Q: What does r2SCAN give for Pd3Ag2Sb2 (R-3m)?
A: The unscreened free-carrier plasma energy ħω_p is 5.32 eV, the lowest unscreened intraband plasma energy over electric-field directions is 2.55 eV, the lowest bulk plasmon energy is 12.46 eV, the −ε$_{1}$/ε$_{2}$ at 633 nm is 0.31, the solar-weighted absorptance of an optically thick sample is 40 % and the visible transmittance T$_{vis}$ at a film thickness of 10 nm is 30 %.

Task: estimate the r2SCAN result for IrZr$_{4}$Si (P4/mcc, No. 124).
Answer: unscreened free-carrier plasma energy ħω_p 2.54 eV, lowest unscreened intraband plasma energy over electric-field directions 2.35 eV, lowest bulk plasmon energy 15.77 eV, −ε$_{1}$/ε$_{2}$ at 633 nm 0.09, solar-weighted absorptance of an optically thick sample 41 % and visible transmittance T$_{vis}$ at a film thickness of 10 nm 25 %

Q: What does r2SCAN give for AlAu$_{2}$ (Cmc2$_{1}$, No. 36)?
A: The unscreened free-carrier plasma energy ħω_p is 3.82 eV, the lowest unscreened intraband plasma energy over electric-field directions is 3.50 eV, the −ε$_{1}$/ε$_{2}$ at 633 nm is 0.52, the solar-weighted absorptance of an optically thick sample is 29 %, the visible transmittance T$_{vis}$ at a film thickness of 10 nm is 13 % and the spectral width of the hyperbolic regime is 0.00 eV.

Task: estimate the r2SCAN result for Ti3CoPd2 (P4/mmm).
Answer: unscreened free-carrier plasma energy ħω_p 4.08 eV, lowest unscreened intraband plasma energy over electric-field directions 2.73 eV, lowest bulk plasmon energy 12.00 eV, −ε$_{1}$/ε$_{2}$ at 633 nm 0.01, solar-weighted absorptance of an optically thick sample 42 % and visible transmittance T$_{vis}$ at a film thickness of 10 nm 32 %

Q: What does r2SCAN give for Zn$_{8}$Ca (I4/mmm, No. 139)?
A: The unscreened free-carrier plasma energy ħω_p is 6.63 eV, the lowest unscreened intraband plasma energy over electric-field directions is 6.04 eV, the lowest bulk plasmon energy is 12.46 eV, the −ε$_{1}$/ε$_{2}$ at 633 nm is 1.5, the solar-weighted absorptance of an optically thick sample is 18 % and the visible transmittance T$_{vis}$ at a film thickness of 10 nm is 18 %.

Q: What does r2SCAN give for PtPdZr$_{2}$ (Amm2, No. 38)?
A: The unscreened free-carrier plasma energy ħω_p is 3.64 eV, the lowest unscreened intraband plasma energy over electric-field directions is 3.30 eV, the lowest bulk plasmon energy is 13.53 eV, the −ε$_{1}$/ε$_{2}$ at 633 nm is 0.08, the solar-weighted absorptance of an optically thick sample is 43 % and the visible transmittance T$_{vis}$ at a film thickness of 10 nm is 27 %.

Task: estimate the r2SCAN result for ZnCoSr (Imma, No. 74).
Answer: unscreened free-carrier plasma energy ħω_p 3.73 eV, lowest unscreened intraband plasma energy over electric-field directions 2.97 eV, lowest bulk plasmon energy 11.14 eV, −ε$_{1}$/ε$_{2}$ at 633 nm 0.16, solar-weighted absorptance of an optically thick sample 41 % and visible transmittance T$_{vis}$ at a film thickness of 10 nm 27 %

Task: estimate the r2SCAN result for YBa$_{5}$O$_{6}$ (C2/m, No. 12).
Answer: unscreened free-carrier plasma energy ħω_p 2.55 eV, lowest unscreened intraband plasma energy over electric-field directions 2.05 eV, lowest bulk plasmon energy 1.54 eV, spectral width of the transmission window above the plasmon 2.73 eV, solar-weighted absorptance of an optically thick sample 71 % and visible transmittance T$_{vis}$ at a film thickness of 10 nm 97 %

Task: estimate the r²SCAN+rVV10 result for MgY$_{3}$La$_{4}$Te$_{8}$ (R$\bar{3}$m, No. 166).
Answer: unscreened free-carrier plasma energy ħω_p 3.70 eV, lowest unscreened intraband plasma energy over electric-field directions 3.60 eV, lowest bulk plasmon energy 15.06 eV, solar-weighted absorptance of an optically thick sample 54 %, visible transmittance T$_{vis}$ at a film thickness of 10 nm 73 % and spectral width of the hyperbolic regime 0.00 eV

Q: What does r2SCAN give for Ga$_{3}$Ge (P4/mmm, No. 123)?
A: The unscreened free-carrier plasma energy ħω_p is 12.27 eV, the lowest unscreened intraband plasma energy over electric-field directions is 11.37 eV, the lowest bulk plasmon energy is 14.68 eV, the −ε$_{1}$/ε$_{2}$ at 633 nm is 2.6, the solar-weighted absorptance of an optically thick sample is 8 % and the visible transmittance T$_{vis}$ at a film thickness of 10 nm is 9 %.

Task: estimate the r2SCAN result for Ba2Ga7Ge (P-4m2).
Answer: unscreened free-carrier plasma energy ħω_p 5.01 eV, lowest unscreened intraband plasma energy over electric-field directions 2.11 eV, lowest bulk plasmon energy 12.06 eV, solar-weighted absorptance of an optically thick sample 38 %, visible transmittance T$_{vis}$ at a film thickness of 10 nm 17 % and spectral width of the hyperbolic regime 0.00 eV

Task: estimate the r2SCAN result for Ga$_{3}$IrSc$_{3}$Ge$_{2}$ (P$\bar{6}$2m, No. 189).
Answer: unscreened free-carrier plasma energy ħω_p 2.86 eV, lowest unscreened intraband plasma energy over electric-field directions 2.74 eV, lowest bulk plasmon energy 16.03 eV, solar-weighted absorptance of an optically thick sample 51 %, visible transmittance T$_{vis}$ at a film thickness of 10 nm 20 % and spectral width of the hyperbolic regime 0.00 eV

Task: estimate the r²SCAN+rVV10 result for Ag$_{2}$Te$_{3}$ (R$\bar{3}$m, No. 166).
Answer: unscreened free-carrier plasma energy ħω_p 5.80 eV, lowest bulk plasmon energy 15.76 eV, −ε$_{1}$/ε$_{2}$ at 633 nm 1.4, solar-weighted absorptance of an optically thick sample 22 %, visible transmittance T$_{vis}$ at a film thickness of 10 nm 30 % and spectral width of the hyperbolic regime 0.00 eV

Task: estimate the r2SCAN result for NpAlBa$_{2}$S$_{6}$ (Fm$\bar{3}$m, No. 225).
Answer: unscreened free-carrier plasma energy ħω_p 1.38 eV, lowest bulk plasmon energy 13.04 eV, solar-weighted absorptance of an optically thick sample 76 %, visible transmittance T$_{vis}$ at a film thickness of 10 nm 65 % and mean imaginary part of the interband dielectric function from 800 to 2500 nm 4.5

Q: What does r2SCAN give for Au$_{2}$Pd$_{2}$Ta (C2/m, No. 12)?
A: The unscreened free-carrier plasma energy ħω_p is 3.70 eV, the lowest unscreened intraband plasma energy over electric-field directions is 3.34 eV, the lowest bulk plasmon energy is 21.81 eV, the solar-weighted absorptance of an optically thick sample is 45 %, the visible transmittance T$_{vis}$ at a film thickness of 10 nm is 17 % and the spectral width of the hyperbolic regime is 0.00 eV.

Task: estimate the r2SCAN result for AuNbTi$_{2}$ (P4/mmm, No. 123).
Answer: unscreened free-carrier plasma energy ħω_p 4.55 eV, lowest unscreened intraband plasma energy over electric-field directions 3.89 eV, lowest bulk plasmon energy 14.74 eV, −ε$_{1}$/ε$_{2}$ at 633 nm 0.57, solar-weighted absorptance of an optically thick sample 34 % and visible transmittance T$_{vis}$ at a film thickness of 10 nm 21 %

Q: What does r2SCAN give for ScCu5Al2 (P4/mmm)?
A: The unscreened free-carrier plasma energy ħω_p is 5.13 eV, the lowest unscreened intraband plasma energy over electric-field directions is 4.78 eV, the lowest bulk plasmon energy is 14.59 eV, the −ε$_{1}$/ε$_{2}$ at 633 nm is 0.50, the solar-weighted absorptance of an optically thick sample is 37 % and the visible transmittance T$_{vis}$ at a film thickness of 10 nm is 34 %.

Q: What does r2SCAN give for Zn$_{6}$RuLa$_{2}$ (C2/m, No. 12)?
A: The unscreened free-carrier plasma energy ħω_p is 2.98 eV, the lowest unscreened intraband plasma energy over electric-field directions is 2.78 eV, the lowest bulk plasmon energy is 12.72 eV, the −ε$_{1}$/ε$_{2}$ at 633 nm is 0.14, the solar-weighted absorptance of an optically thick sample is 41 % and the visible transmittance T$_{vis}$ at a film thickness of 10 nm is 23 %.

Q: What does r2SCAN give for AlRuVTi (F$\bar{4}$3m, No. 216)?
A: The unscreened free-carrier plasma energy ħω_p is 3.53 eV, the lowest bulk plasmon energy is 18.73 eV, the solar-weighted absorptance of an optically thick sample is 49 %, the visible transmittance T$_{vis}$ at a film thickness of 10 nm is 18 % and the mean imaginary part of the interband dielectric function from 800 to 2500 nm is 12.

Task: estimate the r²SCAN+rVV10 result for Zr$_{4}$ScTe$_{8}$ (R$\bar{3}$m, No. 166).
Answer: unscreened free-carrier plasma energy ħω_p 3.22 eV, lowest unscreened intraband plasma energy over electric-field directions 2.11 eV, lowest bulk plasmon energy 17.00 eV, solar-weighted absorptance of an optically thick sample 61 %, visible transmittance T$_{vis}$ at a film thickness of 10 nm 56 % and spectral width of the hyperbolic regime 0.06 eV

Q: What does r2SCAN give for La$_{4}$CO$_{3}$ (P2/c, No. 13)?
A: The unscreened free-carrier plasma energy ħω_p is 4.55 eV, the lowest unscreened intraband plasma energy over electric-field directions is 4.25 eV, the lowest bulk plasmon energy is 12.08 eV, the solar-weighted absorptance of an optically thick sample is 50 %, the visible transmittance T$_{vis}$ at a film thickness of 10 nm is 67 % and the spectral width of the hyperbolic regime is 0.00 eV.

Task: estimate the r2SCAN result for Ni2RhB (Cmcm).
Answer: unscreened free-carrier plasma energy ħω_p 3.70 eV, lowest unscreened intraband plasma energy over electric-field directions 3.57 eV, lowest bulk plasmon energy 22.96 eV, −ε$_{1}$/ε$_{2}$ at 633 nm 0.57, solar-weighted absorptance of an optically thick sample 32 % and visible transmittance T$_{vis}$ at a film thickness of 10 nm 23 %

Task: estimate the r2SCAN result for In (Fm-3m).
Answer: unscreened free-carrier plasma energy ħω_p 10.71 eV, lowest bulk plasmon energy 11.11 eV, −ε$_{1}$/ε$_{2}$ at 633 nm 2.6, solar-weighted absorptance of an optically thick sample 10 %, visible transmittance T$_{vis}$ at a film thickness of 10 nm 14 % and mean imaginary part of the interband dielectric function from 800 to 2500 nm 28
As measured, In (I4/mmm) has a plasma energy of 10.9 eV (unrestricted Drude plus two-Lorentz fit).

Q: What does r2SCAN give for ZnTi$_{3}$O (Cmcm, No. 63)?
A: The unscreened free-carrier plasma energy ħω_p is 3.36 eV, the lowest unscreened intraband plasma energy over electric-field directions is 2.03 eV, the lowest bulk plasmon energy is 15.51 eV, the solar-weighted absorptance of an optically thick sample is 44 %, the visible transmittance T$_{vis}$ at a film thickness of 10 nm is 22 % and the spectral width of the hyperbolic regime is 0.00 eV.

Q: What does r2SCAN give for Mo$_{4}$W$_{5}$Ta$_{4}$ (C2/m, No. 12)?
A: The unscreened free-carrier plasma energy ħω_p is 6.21 eV, the lowest unscreened intraband plasma energy over electric-field directions is 5.90 eV, the lowest bulk plasmon energy is 15.38 eV, the −ε$_{1}$/ε$_{2}$ at 633 nm is 0.09, the solar-weighted absorptance of an optically thick sample is 35 % and the visible transmittance T$_{vis}$ at a film thickness of 10 nm is 18 %.

Task: estimate the r²SCAN+rVV10 result for AlY$_{4}$TeSe$_{2}$ (P2/m, No. 10).
Answer: unscreened free-carrier plasma energy ħω_p 3.37 eV, lowest unscreened intraband plasma energy over electric-field directions 2.92 eV, lowest bulk plasmon energy 16.26 eV, solar-weighted absorptance of an optically thick sample 54 %, visible transmittance T$_{vis}$ at a film thickness of 10 nm 47 % and spectral width of the hyperbolic regime 0.00 eV

Q: What does r2SCAN give for Cu$_{3}$Si (C2/m, No. 12)?
A: The unscreened free-carrier plasma energy ħω_p is 7.49 eV, the lowest unscreened intraband plasma energy over electric-field directions is 6.97 eV, the lowest bulk plasmon energy is 17.91 eV, the −ε$_{1}$/ε$_{2}$ at 633 nm is 0.48, the solar-weighted absorptance of an optically thick sample is 29 % and the visible transmittance T$_{vis}$ at a film thickness of 10 nm is 23 %.

Q: What does r2SCAN give for SrAu4Ga2Al (R-3m)?
A: The unscreened free-carrier plasma energy ħω_p is 5.69 eV, the lowest unscreened intraband plasma energy over electric-field directions is 2.56 eV, the lowest bulk plasmon energy is 11.61 eV, the −ε$_{1}$/ε$_{2}$ at 633 nm is 0.31, the solar-weighted absorptance of an optically thick sample is 29 % and the visible transmittance T$_{vis}$ at a film thickness of 10 nm is 19 %.

Task: estimate the r2SCAN result for Ga$_{2}$Zn$_{15}$Sr$_{2}$ (R$\bar{3}$m, No. 166).
Answer: unscreened free-carrier plasma energy ħω_p 4.22 eV, lowest unscreened intraband plasma energy over electric-field directions 4.16 eV, lowest bulk plasmon energy 12.10 eV, −ε$_{1}$/ε$_{2}$ at 633 nm 0.38, solar-weighted absorptance of an optically thick sample 28 % and visible transmittance T$_{vis}$ at a film thickness of 10 nm 11 %

Task: estimate the r2SCAN result for Ta$_{2}$Si (Pnma, No. 62).
Answer: unscreened free-carrier plasma energy ħω_p 3.52 eV, lowest unscreened intraband plasma energy over electric-field directions 2.98 eV, lowest bulk plasmon energy 21.34 eV, solar-weighted absorptance of an optically thick sample 43 %, visible transmittance T$_{vis}$ at a film thickness of 10 nm 20 % and spectral width of the hyperbolic regime 0.00 eV

Task: estimate the r2SCAN result for InZnPdZr (F$\bar{4}$3m, No. 216).
Answer: unscreened free-carrier plasma energy ħω_p 4.96 eV, lowest bulk plasmon energy 13.21 eV, interband transition threshold 0.55 eV, solar-weighted absorptance of an optically thick sample 48 %, visible transmittance T$_{vis}$ at a film thickness of 10 nm 30 % and mean imaginary part of the interband dielectric function from 800 to 2500 nm 13

Task: estimate the r2SCAN result for InIr$_{5}$Ca$_{2}$B$_{2}$ (P4/mbm, No. 127).
Answer: unscreened free-carrier plasma energy ħω_p 4.38 eV, lowest unscreened intraband plasma energy over electric-field directions 4.11 eV, lowest bulk plasmon energy 13.48 eV, solar-weighted absorptance of an optically thick sample 48 %, visible transmittance T$_{vis}$ at a film thickness of 10 nm 28 % and spectral width of the hyperbolic regime 0.00 eV